{"compound": "Li4HfCO6", "space_group": "C2", "system": "at 16 GPa", "method": "DFT (PBEsol)", "atomic volume [Å³/atom]": 8.9}
{"compound": "beta-Si3N4", "space_group": "P6_3/m", "system": "started as P63/m", "method": "DFT (PBE)", "atomic volume [Å³/atom]": 10.6, "experimental value": "volume = 10.39 Å³/atom (150 K, diffraction)"}
{"compound": "trigonal RuCo5", "space_group": "P-3m1", "system": "-3.6% biaxial strain in the (0001) plane", "method": "SevenNet-l3i5 (machine-learned potential)", "atomic volume [Å³/atom]": 11.0}
{"compound": "tetragonal GeO2", "method": "DFT (LDA)", "atomic volume [Å³/atom]": 9.2, "experimental value": "volume = 9.22 Å³/atom (diffraction)"}
{"compound": "rhombohedral Pd3GaBiS2", "space_group": "R-3m", "system": "+1.5% biaxial strain in the (10-10) plane", "method": "SevenNet-l3i5 (machine-learned potential)", "atomic volume [Å³/atom]": 19.4}
{"compound": "tetragonal CsSrBrCl2", "space_group": "P4/mmm", "method": "DFT (PBE)", "atomic volume [Å³/atom]": 39.5}
{"compound": "CoNbSi2", "space_group": "Pmmm", "method": "DFT (PBE)", "atomic volume [Å³/atom]": 13.4}
{"compound": "rhombohedral CuTaO3", "space_group": "R-3c", "method": "DFT (PBE)", "atomic volume [Å³/atom]": 11.3}
{"compound": "rhombohedral SbGaSeTe2", "space_group": "R3m", "method": "PBE+D3(BJ)", "atomic volume [Å³/atom]": 27.0}
{"compound": "tetragonal MgO", "space_group": "P4_2/mnm", "system": "-2% uniaxial strain along [001]", "method": "DFT (PBEsol)", "atomic volume [Å³/atom]": 12.4, "experimental value": "unstrained MgO (Fm-3m): volume = 9.34 Å³/atom (diffraction)"}
{"compound": "tetragonal KLaSn2O6", "space_group": "P4/mmm", "method": "DFT (LDA)", "atomic volume [Å³/atom]": 13.1}
{"compound": "orthorhombic PtNi3", "space_group": "Cmmm", "method": "EAM (force field)", "atomic volume [Å³/atom]": 11.5}
{"compound": "MoW3S8", "space_group": "R3m", "method": "SevenNet-l3i5+D3(BJ) (machine-learned potential)", "atomic volume [Å³/atom]": 17.3}
{"compound": "monoclinic EuSrO2", "space_group": "P2/m", "system": "+2.4% uniaxial strain along [001]", "method": "PET-OMat-S (machine-learned potential)", "atomic volume [Å³/atom]": 17.2}
{"compound": "cubic TaSi", "space_group": "Fm-3m", "method": "MS2", "atomic volume [Å³/atom]": 16.7}
{"compound": "rhombohedral MgHgSe2", "space_group": "R3m", "system": "-0.8% biaxial strain in the (0001) plane", "method": "MACE-MPA-0 (machine-learned potential)", "atomic volume [Å³/atom]": 28.8}
{"compound": "trigonal HfMoN2", "space_group": "P-3m1", "system": "P-3m1 order with 8% unlike pairs", "method": "DFT (r2SCAN)", "atomic volume [Å³/atom]": 11.0}
{"compound": "CoCuAl2", "space_group": "R3m", "method": "PET-OMat-S (machine-learned potential)", "atomic volume [Å³/atom]": 13.3}
{"compound": "tetragonal Ge2ZrTiO6", "space_group": "P4/mmm", "method": "DFT (LDA)", "atomic volume [Å³/atom]": 12.3}
{"compound": "orthorhombic Ga3Al3P5As", "space_group": "Pmm2", "system": "-1% uniaxial strain along [100]", "method": "GFN1-xTB (tight binding)", "atomic volume [Å³/atom]": 21.9}
{"compound": "SbGaP2", "space_group": "Pmmn", "method": "PET-OMat-S (machine-learned potential)", "atomic volume [Å³/atom]": 19.7}
{"compound": "tetragonal Hf3NbO8", "space_group": "P-4m2", "method": "MACE-MPA-0 (machine-learned potential)", "atomic volume [Å³/atom]": 11.2}
{"compound": "orthorhombic Eu3Zn4Si4", "space_group": "Immm", "method": "PBE+U", "atomic volume [Å³/atom]": 21.1}
{"compound": "Ba2TiSnO6", "space_group": "Pmm2", "system": "-1.6% uniaxial strain along [001]", "method": "rigid-ion Morse (force field)", "remark": "doubtful", "atomic volume [Å³/atom]": 13.4}